Simulation summary

With PBEsol, we obtain for ordered Mg0.25Zn0.75Se (space group P-43m) a mean electron mass of 0.11 electron masses.

In the lab, bulk Sb2SeTe2 (R-3m) shows a band gap of 0.34 eV (296 K, optical transmission). Calculations on an atomically thin sheet of tetradymite-type Sb2SeTe2 (layer count 2) with HSE06 yield a calculated band gap of 0.61 eV.

With r2SCAN, we obtain for a (010)-oriented surface of Fe3Co (space group Immm) (7.9 Å thick film) (remark: doubtful: it includes the strain energy of another functional's geometry) a surface energy of 2.62 J/m².

Calculations on a neutral Na vacancy in Na2Sb4O11 (space group R-3c) (34-atom cell) with LDA yield a net spin moment of the cell of 0.996 μB and a largest spin moment on one atom of 0.144 μB.

With PBE, we obtain for Sc3In2GaN6 (space group C2) a mean distance from In to its 6 nearest neighbours of 2.330 Å and a mean distance from Ga to its 6 nearest neighbours of 2.216 Å.

With PBE+D3, we obtain for CdSnS2 (space group R3m) a calculated smallest direct gap of 0.671 eV.

Calculations on a (001)-oriented surface of epsilon-FeSi (6.6 Å thick film) with optB88-vdW (remark: doubtful) yield a work function of 4.85 eV.

With PBE, we obtain for the (010) surface of ZnTiO3 (space group Pna21) (7.6 Å film) a surface energy of 0.92 J/m².

With PET-MAD-S 1.6 (machine-learned potential), we obtain for a neutral As-on-Ga antisite (next to 4 Sb) in InGa2AsSb2 (space group P3m1) (24-atom cell, from the pure elements) a defect formation energy of 1.53 eV.

With PET-OMat-S+D3(BJ) (machine-learned potential), we obtain for ordered GaTe0.5Se0.5 (space group R3m) a volume of 27.1 Å³ per atom.

As measured, BaCu2O2 (I41/amd) has a volume of 16.48 Å³/atom (diffraction). With SevenNet-0 (machine-learned potential), we obtain for BaCu2O2 (space group I4_1/amd) a volume of 17.0 Å³ per atom.

Calculations on the (10-10) surface of In (space group P63/mmc) (11.4 Å film) with PW91 yield a density of states within about 0.2 eV of the Fermi level of 0.503 states/eV per atom.

Calculations on a (001)-oriented surface of CdO (space group P4_2/mnm) (7.2 Å thick film) with HSEsol yield an ionization potential of 6.60 eV.

With PBE, we obtain for As incorporated on the Se sublattice (As_Se) (next to 1 Hf and 2 Ta) in a sheet of HfTaPtSe6 (substituted fraction x = 1/18) a substitution energy of 0.92 eV.

Experimentally, InAs (F-43m) has a work function of 5.07 eV. Calculations on a (001)-oriented surface of rock salt InAs (8.5 Å thick film) with PBE+D3(BJ) yield a work function of 4.64 eV.

Calculations on Ti3PdSi4 (space group Pm) with MACE-MPA-0 (machine-learned potential) yield a bulk modulus of 123 GPa.

With optB88-vdW, we obtain for Ir incorporated on the Ru sublattice (Ir_Ru) (next to 8 Ru and 4 Ta) in ordered Ta0.5Nb0.5Ru3 (space group P4/mmm) (substituted fraction x = 1/24) (remark: doubtful: it includes the strain energy of another functional's geometry) a substitution energy of -0.76 eV.

Calculations on SiGeO4 (space group C2221) with MACE-MPA-0 (machine-learned potential) yield a highest zone-centre vibration of the computed cell of 1064 cm⁻¹ and an energy of mixing from SiO2 and GeO2 in the P43212 structure of 11.89 meV/atom.

Experiment gives AlH3 (Pnnm) a volume of 9.52 Å³/atom (293 K, diffraction). With SevenNet-0+D3(BJ) (machine-learned potential), we obtain for AlH3 (space group Pnnm) a volume of 9.3 Å³ per atom.

Calculations on a (100)-oriented surface of ordered Ga0.2Al0.8P (space group I-4) (13.0 Å thick film) with PET-OMat-S (machine-learned potential) yield a surface energy of 1.45 J/m².

With r2SCAN, we obtain for a (001)-oriented surface of PdAuSn6Bi2 (space group P2) (5.9 Å thick film) (remark: doubtful: it includes the strain energy of another functional's geometry) a surface energy of 0.33 J/m².

Calculations on CoNiGeSi (space group P21/m) with PBEsol yield an energy of formation of -0.49 eV per atom.

Calculations on a neutral O-site vacancy (V_O) (site 2 of 2) in HfZrTi2O8 (space group I-4) (relative to the pure elements, supercell of 24 atoms) with PBE yield a defect formation energy of 5.48 eV.

With PBEsol, we obtain for the (100) surface of TaVP2 (space group Imm2) (4.8 Å film) a surface energy of 3.02 J/m².